niobium diarsenide (NbAs2) (space group C2/m), (110) surface plane, 6.2-Å-thick slab
functional: GGA-PBEsol
mean distance to the nearest neighbour: 2.603 Å
distance between the film's outermost nuclei: 5.280 Å
shortest distance between two atoms: 2.577 Å

In2TeSe, sheet
functional: PET-OMAD-S+D3(BJ) (machine-learned potential)
energy of mixing from InSe and InTe as such sheets: 1.006 meV/atom

delta′-dititanium nitride (space group I4_1/amd), (001) surface plane, 13.2-Å-thick slab
functional: GGA-PBEsol
density of states within about 0.2 eV of the Fermi level: 0.583 states/eV per atom

InGaAl2O6 (space group R3), N-on-O substitution (site 1 of 2), 16.7% N substitution
functional: LAK
net spin moment of the cell: 1 μB
largest spin moment on one atom: 0.576 μB

SnSiO4 (space group C2221), (110) surface, 15.3 Å film
functional: SevenNet-l3i5 (machine-learned potential)
surface energy: 0.44 J/m²

HfTiS2Se2 (space group P-3m1), neutral Se-on-S antisite, supercell of 24 atoms
functional: PBE+D3(BJ)
mean outward shift of the defect site's first shell of neighbours: 0.041 Å
largest shift of a host atom: 0.043 Å

BaSrNb2O6 (space group I4/mmm), N substituting for O, 1 in 18
functional: GGA-PBEsol
lattice constant a: 5.727 Å
lattice constant c: 8.121 Å
mean distance from the doped site to its 2 nearest neighbours: 1.958 Å
change in volume per atom: 0.172 %

InGaP2 (space group P3m1), (11-20) surface plane, 8.1-Å-thick slab
functional: GGA-PBE
calculated smallest direct gap: 1.657 eV
experiment: bulk InGaP2 (alloy, F-43m): band gap = 1.9 eV (295 K)

AlInN2 (space group P-4m2)
functional: SevenNet-l3i5 (machine-learned potential)
elastic Debye temperature: 529.7 K

YB2C2 (space group P4/mbm)
functional: GGA-PBEsol
density of states within about 0.4 eV of the Fermi level: 0.168 states/eV per atom

6H-zinc sulfide, (10-10) surface plane, 4.4-Å-thick slab
functional: GGA-PBEsol
calculated smallest direct gap: 0.753 eV
experiment: bulk ZnS (6H, P63mc): band gap = 3.84 eV

HfZrS4 (space group P2/m)
functional: HSE06
calculated band gap: 1.49 eV

Ge7C (space group P3m1), neutral Ge vacancy (site 7 of 7), 32-atom cell, C-rich
functional: GGA-PBEsol
remark: doubtful
formation energy: 1.97 eV

Ti2CuAl3 (space group Cm), (010) surface, 5.8 Å film
functional: SevenNet-0 (machine-learned potential)
surface energy: 1.56 J/m²

CdHgSTe (space group R3m)
functional: PET-OMat-S (machine-learned potential)
elastic constant C44: 7.28 GPa
Poisson's ratio (Hill average): 0.375
longitudinal speed of sound in a polycrystal: 2.881 km/s
transverse speed of sound in a polycrystal: 1.287 km/s
elastic Debye temperature: 136.8 K

CoCuTe4 (space group P2_1/c), (001) surface plane, 12.7-Å-thick slab
functional: GGA-PBEsol
mean distance to the nearest neighbour: 2.522 Å
distance between the film's outermost nuclei: 11.24 Å
shortest distance between two atoms: 2.432 Å

RhTaO4 (space group I4_1md), (110) surface plane, 9.5-Å-thick slab
functional: GGA-PBEsol
ionization potential: 6.49 eV

Ga2TeSe, sheet
functional: LDA
remark: doubtful
ionization potential: 5.61 eV

ZrTi3O8 (space group C222), In-on-Ti substitution (site 1 of 2), 1 of 9 replaced
functional: LDA
net spin moment of the cell: 0.999 μB
largest spin moment on one atom: 0.366 μB

GeSi3C3Sn (space group P3m1)
functional: LDA
density of states within about 0.4 eV of the Fermi level: 0.144 states/eV per atom

indium monotelluride (InTe) (space group I4/mcm), (101) surface plane, 5.4-Å-thick slab
functional: GGA-PBE
calculated smallest direct gap: 0.555 eV
experiment: bulk InTe (I4/mcm): band gap = 0.22 eV (polycrystal, optical absorption)

Ge2STe (space group Cm), Al-on-Ge substitution (site 1 of 2), 1 of 18 replaced
functional: SevenNet-0 (machine-learned potential)
remark: doubtful: it relaxed to a cell whose proportions differ from the given one's by over 8%
substitution energy: -0.88 eV

VCoSi (space group I-4m2), neutral vanadium-on-Co antisite, -1% biaxial strain in the (001) plane of the ordered structure, 24-atom supercell
functional: GGA-PBE
remark: doubtful: the moment doesn't fit the electron count, so bands are partly filled on this k-mesh
net spin moment of the cell: 3.535 μB
largest spin moment on one atom: 1.070 μB

Zr3CN (space group R-3)
functional: GGA-PBEsol
lattice constant a: 5.652 Å
lattice constant c: 15.80 Å
density: 6.834 g/cm³
mean distance to the nearest neighbour: 2.267 Å
shortest distance between two atoms: 2.265 Å